{"compound": "ScTiMn₄", "space_group": "P4/mmm, tetragonal", "method": "PET-OMat-S (machine-learned potential)", "bulk modulus B_0 [GPa]": 108}
{"compound": "BaAu₃Ni₂", "space_group": "P6/mmm, hexagonal", "method": "GGA-PBEsol", "volume per atom [A^3/atom]": 18.5}
{"compound": "MgAgGaTe3", "space_group": "Cm", "method": "GGA-PBEsol", "volume per atom [A^3/atom]": 31.1}
{"compound": "CuPt-ordered Ga₂PAs", "space_group": "R3m, rhombohedral", "system": "at 1 GPa", "method": "DFT-LDA", "remark": "without LO-TO splitting", "maximum zone-center phonon frequency (no LO-TO splitting) [cm-1]": 367}
{"compound": "Mo2Cu3Ni3", "space_group": "P-6m2", "system": "+3.6% shear strain between [0001] and [11-20]", "method": "mBEEF", "DOS near E_F (about ±0.2 eV) [states/eV per atom]": 1.236}
{"compound": "IrFeZn6", "space_group": "Pmm2", "method": "GGA-PBEsol", "remark": "not the ground state", "DOS near E_F (about ±0.2 eV) [states/eV per atom]": 0.580, "spin polarization near the Fermi level [%]": -41.56, "arithmetic mean of the Voigt and Reuss shear moduli [GPa]": 53.41, "Young's modulus E in the Hill approximation [GPa]": 142.0, "largest atomic spin magnetic moment [μB]": 1.999, "Poisson's ratio (Hill)": 0.329}
{"compound": "HfWN", "space_group": "P4/nmm", "method": "GGA-PBEsol", "heat of formation [eV per atom]": -1.20}
{"compound": "scheelite-type SrWO₄", "method": "HSE", "calculated band gap [eV]": 6.09}
{"compound": "InGa₄P₂As₃", "space_group": "Imm2, orthorhombic", "method": "DFT-LDA", "remark": "doubtful: it includes the strain energy of another functional's geometry", "heat of formation [eV per atom]": -0.30}
{"compound": "ScAgO2", "space_group": "P63/mmc", "method": "HSE", "volume per atom [A^3/atom]": 13.9}
{"compound": "Zr₄C₂SO", "space_group": "R-3m, rhombohedral", "method": "SevenNet-l3i5 (machine-learned potential)", "heat of formation [eV per atom]": -1.53}
{"compound": "ZrIr₇", "space_group": "Fm-3m, cubic", "system": "+1% uniaxial strain along [110]", "method": "GFN1-xTB (tight binding)", "volume per atom [A^3/atom]": 16.5}
{"compound": "C30H18", "space_group": "P21/c", "method": "r2SCAN+rVV10", "hole effective mass m_h* harmonically averaged over directions [m_e]": 1.488}
{"compound": "SnIBr₂", "space_group": "C2/m, monoclinic", "system": "-1% biaxial strain in the (001) plane", "method": "HSE06+D3", "calculated band gap [eV]": 2.90}
{"compound": "TaVSi₂As₂", "space_group": "P4mm, tetragonal", "system": "+1.2% biaxial strain in the (110) plane", "method": "PET-OMAD-S (machine-learned potential)", "strain energy per atom [meV atom⁻¹]": 5.016, "average in-plane stress (σ_xx + σ_yy)/2 (tensile > 0) [GPa]": 4.341}
{"compound": "Ta₂Te₃", "space_group": "C2/m, monoclinic", "system": "-1% biaxial strain in the (001) plane", "measured": "Ta2Te3 (C2/m): b = 3.5, c = 12.237 Å (powder, Guinier X-ray diffraction, on the paper's own axes)", "method": "r2SCAN+D3(BJ)", "cell parameter a [Å]": 14.45, "unit-cell edge length b [Å]": 3.481, "lattice constant c [Å]": 12.21, "mass density [g/cm3]": 9.572, "average distance from each atom to its closest neighbor [Å]": 2.796, "shortest center-to-vertex distance in the Te coordination polyhedron [Å]": 2.775}